With HSE06, we obtain for Sc₃Ni [Immm] a mean atomic volume of 20.3 Å3/atom.
Calculations on MgZn₂O₃ [P3m1] (at p = 15 GPa) with PBEsol yield a mean atomic volume of 10.8 Å3/atom.
With PBEsol0+SOC, we obtain for Ba₄SbCl₅ [Immm] a mean atomic volume of 36.8 Å3/atom.
Calculations on 8H-SiC [P63mc] (+1.5% uniaxial strain along [1-100]) with Tersoff (force field) yield a mean atomic volume of 10.5 Å3/atom. As measured, unstrained SiC (8-layer polytype, P63mc) has a volume of 10.34 Å³/atom (diffraction).
Calculations on Al₃N₂P [P3m1] with HSE06 yield a mean atomic volume of 13.2 Å3/atom.
Calculations on Cr₂B [I4/mcm] with optB88-vdW yield a mean atomic volume of 9.4 Å3/atom. In experiments on it, the volume is 9.67 Å³/atom (diffraction).
Calculations on Rb₂LiLuF₆ [Fm3̄m] with r²SCAN yield a mean atomic volume of 15.1 Å3/atom.
Calculations on In3SbTe2 [C2/m] with PBEsol yield a mean atomic volume of 28.5 Å3/atom.
With optB86b-vdW, we obtain for TiIr [Cmmm] a mean atomic volume of 14.8 Å3/atom. In experiments on TiIr (P4/mmm), the volume is 14.74 Å³/atom (diffraction).
Calculations on ordered Hg₀.₅Mg₀.₅Se₀.₇₅Te₀.₂₅ [P4̄m2] with PET-MAD-S 1.6 (machine-learned potential) yield a mean atomic volume of 29.4 Å3/atom.
With PBEsol, we obtain for Y₂AuZn [Pm] a mean atomic volume of 22.7 Å3/atom.
With r²SCAN, we obtain for Ti2CuHg [P4/mmm] a mean atomic volume of 16.1 Å3/atom.
Calculations on NbPt3S8 [P-3m1] with BEEF-vdW (remark: doubtful: it relaxed to a cell whose proportions differ from the given one's by over 8%) yield a mean atomic volume of 21.9 Å3/atom.
With SevenNet-0 (machine-learned potential), we obtain for Nb₃VPt₆Zn₂ [I4mm] a mean atomic volume of 15.8 Å3/atom.
Calculations on MgZnO2 [P4/mmm] with r²SCAN yield a mean atomic volume of 9.5 Å3/atom.
Calculations on AuIrS₂ [R3̄m] with r2SCAN-L yield a mean atomic volume of 19.6 Å3/atom.
With HISS+SOC, we obtain for CaPbSO₆ [P312] a mean atomic volume of 12.1 Å3/atom.
With MS1, we obtain for Sn₃Pb₃Si₂ [P3m1] a mean atomic volume of 33.1 Å3/atom.
With r²SCAN, we obtain for Li₂BaSbP [I4mm] a mean atomic volume of 23.5 Å3/atom.
With PET-OMat-S (machine-learned potential), we obtain for LaPtC₂ [Amm2] a mean atomic volume of 15.6 Å3/atom.
With MACE-MPA-0+D3(BJ) (machine-learned potential), we obtain for Zn2Ge2P2SbAs [P1] (+2.4% biaxial strain in the (001) plane) a mean atomic volume of 22.6 Å3/atom.
Calculations on Cu3S [Cmcm] with r²SCAN (remark: doubtful: it relaxed to a cell whose proportions differ from the given one's by over 8%) yield a mean atomic volume of 13.5 Å3/atom.
With BEEF-vdW, we obtain for ordered Y₂S₂Te₀.₅Se₀.₅ [C2/m] a mean atomic volume of 29.4 Å3/atom.
With r2SCAN+SOC, we obtain for TiPd₇ [Fm3̄m] (ε_biax = +1.5% in the (001) plane) a mean atomic volume of 15.0 Å3/atom.